Simulation summary

When Ba1 La1 O4 Ru1 (I4mm) is calculated with r2SCAN meta-GGA, the calculated band gap is 0.00 eV.
When Cs2TlVSe4 (I-42m) (at 2 GPa) is calculated with PBEsol+DMFT, the largest lasting moment of a d shell in the paramagnet is 0.000 μB and the largest instantaneous moment of a d shell is 1.755 μB.
When ZrSn3S7Se (P3m1) is calculated with HSE06+D3(BJ), the volume is 22.0 Å³/atom.
When ilmenite-type MnGeO3 (R-3) is calculated with PET-OMat-S (machine-learned potential), the volume is 10.9 Å³/atom. Experiment gives MnGeO3 (Pbca) a volume of 12.20 Å³/atom (diffraction).
We ran HSE06 hybrid DFT on Fe1 Ni3 Zr8 (P422) and found that its density of states within about 0.4 eV of the Fermi level is 0.742 states/eV per atom, its highest zone-centre vibration of the computed cell is 228.9 cm⁻¹ and its energy of mixing from Zr2Ni and Zr2Fe in the I4/mcm structure is 13.09 meV/atom.
When Au4 Br3 Cl1 Se4 (P1) is calculated with HSE06+D3(BJ), the shear modulus (Hill average) is 12.30 GPa, the Young's modulus (Hill average) is 31.85 GPa, the highest zone-centre vibration of the computed cell is 337.8 cm⁻¹, the energy of mixing from AuSeCl and AuSeBr in the P-1 structure is 0.702 meV/atom, the Poisson's ratio (Hill average) is 0.294 and the longitudinal speed of sound in a polycrystal is 2.407 km/s.
When O4 W1 Y1 (Cmmm) (-2% equibiaxial strain in (001)) is calculated with HSE06 hybrid DFT (remark: without LO-TO splitting), the top optical phonon is 854 cm-1.
When Rh5Pt (P4/mmm) is calculated with r2SCAN meta-GGA, the lattice constant a is 2.700 Å, the lattice constant c is 11.51 Å, the density is 14.05 g/cm³, the mean distance to the nearest neighbour is 2.678 Å and the mean distance from Pt to its 12 nearest neighbours is 2.738 Å.